1. TiRuAl2 (F-43m, cubic): DFT (r2SCAN) average electron effective mass 0.50 m0
2. CsTlFeBr4 (P21/m): r2SCAN+U+rVV10 shifted to the HSE06 gap refractive index in the long-wavelength limit 1.89, ε_inf 3.58, RI at 589 nm 1.95, long-wavelength refractive-index anisotropy 0.043, birefringence (λ = 589 nm) 0.046, V-number 23
3. TlAuVCl6 (P1, triclinic): r2SCAN+U+rVV10 shifted to the HSE06 gap refractive index in the long-wavelength limit 2.23, ε_inf 4.99, RI at 589 nm 2.27, long-wavelength refractive-index anisotropy 0.353, birefringence (λ = 589 nm) 0.411, direct absorption onset at α = 1 μm⁻¹ 1.81 eV
4. LaSc2Mg3 (P4/mmm): DFT (r2SCAN) worst-axis resistivity scaling figure of merit ρ0 × λ 36.8 ×10⁻¹⁶ Ω m²
5. ZrOsAs (P-62m, hexagonal): DFT (r2SCAN) plasma frequency 3.05 eV, Fermi velocity vF (rms) 2.72 ×10⁵ m/s, λ × ρ0 16.2 ×10⁻¹⁶ Ω m², smallest principal plasma frequency 2.04 eV, maximum plasma frequency 4.41 eV, ρλ product along the best axis 7.88 ×10⁻¹⁶ Ω m²
6. Sc2Fe2GeSiC (Cm, monoclinic): DFT (r2SCAN) elastic tensor component C44 113 GPa, elastic tensor component C55 77.3 GPa, elastic tensor component C66 76.4 GPa, elastic tensor component C15 18.3 GPa, elastic tensor component C25 1.9 GPa, elastic tensor component C35 2.0 GPa
7. lithiophilite (lithium manganese(II) phosphate): r2SCAN+U mean atomic volume 10.8 Å3/atom [expt.: volume = 10.81 Å³/atom (diffraction)]
8. fluorite-type AuGa2: DFT (r2SCAN) ħω_p (intraband, unscreened) 7.73 eV, lowest plasmon energy 14.73 eV, −ε1/ε2 at 633 nm 0.15, solar-weighted absorptance of an optically thick sample 27 %, VLT (10 nm film) 16 %, mean imaginary part of the interband dielectric function from 800 to 2500 nm 29
9. Tl3IBr2 (Immm): r2SCAN+rVV10 shifted to the HSE06 gap refractive index in the long-wavelength limit 2.28, ε_inf 5.18, RI at 589 nm 2.43, long-wavelength refractive-index anisotropy 0.001, birefringence (λ = 589 nm) 0.000, direct absorption onset at α = 1 μm⁻¹ 2.65 eV
10. LiTlMoO4 (Cm, monoclinic): r2SCAN shifted to the HSE06 gap n at 589 nm along the indicatrix axis 16° from the crystallographic c axis 1.97, principal refractive index at 589 nm (17° from a) 1.98, index of refraction for b-polarized light (589 nm) 1.98
11. PaOI3 (C2/m): r2SCAN+rVV10 computed bandgap energy 1.14 eV
12. Y3CBr5 (P-1, triclinic): hybrid DFT (HSE06) computed minimum direct energy gap 0.94 eV, computed band gap in the presence of spin-orbit coupling 0.88 eV
13. ScFeGa (C2/m, monoclinic): DFT (r2SCAN) scandium site moment -0.33 μ_B, iron site moment 2.52 μ_B, gallium site moment -0.04 μ_B
14. GaS (R-3m): r2SCAN+rVV10 elastic tensor component C11 119 GPa, elastic tensor component C12 33.5 GPa, elastic tensor component C13 10.8 GPa, elastic tensor component C33 37.3 GPa, elastic tensor component C44 10.8 GPa, elastic tensor component C14 0.4 GPa
15. SrAl3Ge (I4mm, tetragonal): DFT (r2SCAN) imaginary part of the dielectric constant due to interband transitions at 3 eV 20, imaginary part of the dielectric constant due to interband transitions at 5 eV 5.1
16. Ti2Mo5 (R-3m, rhombohedral): DFT (r2SCAN) Ti 3d partial density of states at the Fermi level per eV per Ti atom 0.87, Mo 4d partial density of states at the Fermi level per eV per Mo atom 0.51
17. Ti3Zn2Sn (Cmmm, orthorhombic): DFT (r2SCAN) elastic tensor component C11 176 GPa, elastic tensor component C12 84.3 GPa, elastic tensor component C13 70.6 GPa, elastic tensor component C22 172 GPa, elastic tensor component C23 69.8 GPa, elastic tensor component C33 191 GPa
18. FeNbMoO6 (P4_2nm, tetragonal): r2SCAN+U ⟨μ_spin(Fe)⟩ including induced moments 4 μ_B, ⟨μ_spin(Mo)⟩ including induced moments 1 μ_B
19. Tl2CrPu3O12 (C2/m): r2SCAN+U energy above the ground-state hull 213 meV per atom, mass per unit volume 8.25 g cm⁻³
20. Nd2Te4O11 (C2/c, monoclinic): hybrid DFT (HSE06) (remark: 4f levels left out) computed bandgap energy 4.65 eV
21. CaAg5SbO6 (P-31c, trigonal): DFT (r2SCAN) 2p-projected electron count per O site in the occupied bands 5.1, band center ε_2p − E_VBM of occupied O states -3.25 eV
22. Sc3GaAl2 (P4/mmm, tetragonal): DFT (r2SCAN) 3p-projected electron count per Al site in the occupied bands 2.4, occupied Al 3p band center relative to the Fermi level -2.79 eV
23. CsYW2O8 (P-3m1): r2SCAN shifted to the HSE06 gap ordinary-ray index of refraction at a wavelength of 589 nm 1.72, c-axis refractive index at 589 nm 1.76
24. LiTl2MnBr5 (Cmc2_1, orthorhombic): r2SCAN+U+rVV10 6s-projected electron count per Tl site in the occupied bands 1.9, band center ε_6s − E_VBM of occupied Tl states -3.69 eV, 6p-projected electron count per Tl site in the occupied bands 0.8, 3d-projected electron count per Mn site in the occupied bands 5.2, band center ε_3d − E_VBM of occupied Mn states -3.74 eV, 4p-projected electron count per Br site in the occupied bands 5.5